First-principles data

Compound; Space group; System; Theory; Result; experimental value
HfAgIn; P6_3/mmc; on the lattice of HfPdIn; r2SCAN; "density of states N(E) averaged over approximately EF ± 0.2 eV 0.609 states/eV per atom; Drude plasma energy ħω_p averaged over directions 5.004 eV; ħω_p,ab 2.986 eV; Drude plasma frequency for light polarized along c 7.569 eV; ρ × λ (directional average) 11.11 10⁻¹⁶ Ω m²; in-plane ρλ product 28.79 10⁻¹⁶ Ω m²"; -
FeS; P63/mmc; -; HSEsol; volume 12.6 Å3/atom; FeS (P-62c): volume = 15.10 Å³/atom (diffraction)